How well do first-principles methods describe PrCuGa3 (I4mm)?

Volume
- calculated, r2SCAN meta-GGA: 18.59 Å³/atom
- calculated, r2SCAN+rVV10: 18.35 Å³/atom
- expt.: 18.58 Å³/atom (293 K, diffraction)